First-principles data

Formula  Space group  System  Method  Remark  ω_max(Γ) [cm⁻¹]  experiment
Mg2Zn2SeTe3  No. 8  -  MACE-MPA-0 (machine-learned potential)  without LO-TO splitting  267  -
Be2PbS3  No. 164  -  PBEsol  without LO-TO splitting  464  -
Hf4AuC2As  No. 187  -  PET-OMat-S (machine-learned potential)  without LO-TO splitting  529  -
Sr2MgSb2  No. 36  -1.6% [001] uniaxial strain  r2SCAN  without LO-TO splitting  253  -
zirconium(IV) sulfide (ZrS2)  No. 186  -1.5% equibiaxial strain in (0001)  rev-vdW-DF2  without LO-TO splitting  351  unstrained ZrS2 (P-3m1): highest zone-centre phonon 335 cm⁻¹ (Raman at room temperature)
chromium monosilicide (CrSi)  No. 198  -  PBEsol  without LO-TO splitting  489  -
yttrium oxysulphide (Y2O2S)  No. 164  cell parameters taken from Bi2O2S  r2SCAN  without LO-TO splitting  433  -
Ga4Al2N4SbP  No. 8  -1.5% equibiaxial strain in (100)  r2SCAN  without LO-TO splitting  697  -
cubic perovskite BaMoO3  No. 221  -3% [111] uniaxial strain  HSE12s+SOC  without LO-TO splitting  572  -
K4H2ClBr  No. 10  -  r2SCAN  without LO-TO splitting  618  -
NbVMo2  No. 123  -  MACE-MPA-0 (machine-learned potential)  without LO-TO splitting  265  -
wurtzite beryllium sulphide  -  -0.75% equibiaxial strain in (11-20)  r2SCAN  without LO-TO splitting  615  -
Cd2HgZnSe4  No. 156  -  r2SCAN  without LO-TO splitting  220  -
ScZr2Mg  I-4m2  -  HSE06  without LO-TO splitting  255  -
BeHg3S4  I-42m  +1% biaxial strain in the (001) plane  PBEsol  without LO-TO splitting  497  -
BCl3  P63/m  -  HSE06+D3  without LO-TO splitting  951  -
HfZr3Hg2  No. 99  -  r2SCAN  without LO-TO splitting  201  -
tantalum phosphide (TaP)  No. 109  -  optB88-vdW  without LO-TO splitting  403  highest zone-centre phonon 411 cm⁻¹ (single crystal, Raman at room temperature)
ZnAl2SiN4  No. 6  -  PBEsol  without LO-TO splitting  930  -
Pb2Zn2Se3Te  No. 8  -  PET-OMAD-S (machine-learned potential)  without LO-TO splitting  210  -
RhPt3  No. 123  -  PBEsol  without LO-TO splitting  213  -
wurtzite gallium(III) arsenide  -  [0001]–[11-20] shear strain: +6.75%  HSE06  without LO-TO splitting  270  GaAs (P63mc): highest zone-centre phonon 267 cm⁻¹ (nanostructure, Raman scattering at room temperature)
PbHgSe2  No. 156  -  PBEsol  without LO-TO splitting  173  -
Y2NiAg  No. 38  [001]–[100] shear strain: +2.25%  HSE06  without LO-TO splitting  190  -